Within DFT-PBEsol, Sc2Au2CuZnAl2 [P-4m2, tetragonal] (remark: without LO-TO splitting) is found to have a highest Γ-point phonon frequency of 282 cm⁻¹. Experiment gives MgAl2O4 (Fd-3m) a highest zone-centre phonon of 768 cm⁻¹ (cubic spinel, single crystal, confocal Raman). Within DFT-PBEsol, normal spinel MgAl2O4 (remark: without LO-TO splitting) is found to have a highest Γ-point phonon frequency of 746 cm⁻¹. LaPt2Al3 [P6/mmm, hexagonal] was studied in DFT-PBEsol (remark: without LO-TO splitting), where its highest Γ-point phonon frequency equals 410 cm⁻¹. Sn2F3I [Cmcm] was studied in DFT-PBEsol (remark: without LO-TO splitting), where its highest Γ-point phonon frequency equals 376 cm⁻¹. Within vdW-DF2, AuGaTe2 [I-42d, tetragonal] (remark: without LO-TO splitting) is found to have a highest Γ-point phonon frequency of 166 cm⁻¹. Within PET-OMat-S (machine-learned potential), Hf4In2CO [P-3m1] (remark: without LO-TO splitting) is found to have a highest Γ-point phonon frequency of 606 cm⁻¹. Within rVV10, SnZrS2Te2 [Cm, monoclinic] (remark: without LO-TO splitting) is found to have a highest Γ-point phonon frequency of 298 cm⁻¹. Rh2ZnIn [P4/mmm, tetragonal] was studied in HSE12s (remark: without LO-TO splitting), where its highest Γ-point phonon frequency equals 214 cm⁻¹.